DFT results

Zr2V3Al (R-3m), Si substituting for Al, 1 in 4 by PBEsol -> N(E) within ~0.4 eV of EF 1.466 states/eV per atom
trigonal Au3Ag7In2 (P3m1, #156), lithium substitutional on silver (site 1 of 7), 1 out of 28 by PBEsol -> energy of substitution -0.77 eV
rhombohedral CaMgTi2O6 (R3, #146), copper substitutional on magnesium, 1 out of 4 by r2SCAN+D3(BJ)-ATM -> energy of substitution 5.35 eV
MoCoP (Pnma), neutral Co vacancy, 24-atom cell by HSE06 -> N(E) within ~0.4 eV of EF 0.432 states/eV per atom
zircon-type ScVO4, phosphorus substitutional on vanadium, 1 out of 6 by HSE06 -> computed largest spacing between adjacent energy levels near the Fermi level 4.359 eV, computed E_LUMO − E_HOMO 4.359 eV [measured: undoped ScVO4 (I41/amd): optical gap = 3.49 eV (77 K, lowest band of the luminescence excitation spectrum)]
rhombohedral BaRhPt2Ga4 (R-3m, #166) by r2SCAN+SOC -> N(E) within ~0.2 eV of EF 0.457 states/eV per atom
monoclinic InGa2Te2Se (Cm, #8), two-dimensional structure, 2-layer slab by rev-vdW-DF2 -> IP 5.14 eV
rhombohedral GaAl2B2As5 (R3m, #160), lead substitutional on gallium, 1 out of 4 by LDA (remark: doubtful: the moment doesn't fit the electron count, so bands are partly filled on this k-mesh) -> net magnetic moment of the simulation cell (spin only) 0.556 Bohr magnetons, maximum atom-resolved spin moment 0.186 Bohr magnetons
tetragonal Hf4SnGe (P4/mcc, #124), neutral missing hafnium atom, 24 atoms/cell by HSE06 -> N(E) within ~0.4 eV of EF 0.517 states/eV per atom
orthorhombic Ru3NiAl6 (010) surface (Amm2, #38), d_slab = 8.6 Å by r²SCAN -> average nearest-neighbor distance ⟨dNN⟩ 2.481 Å, vertical distance between the film's topmost and bottommost nuclei 6.719 Å, shortest nearest-neighbor distance 2.361 Å
Cs3ClBr2 (P-3m1) by PET-MAD-S 1.6+D3(BJ) (machine-learned potential) -> frequency of the lowest Γ-point optical mode (negative values denote imaginary frequencies) 41.32 cm⁻¹
monoclinic SnPtS3Te (Cm, #8), arsenic substitutional on tellurium (site 1 of 2), 1 out of 4 by rVV10 -> energy of substitution 0.49 eV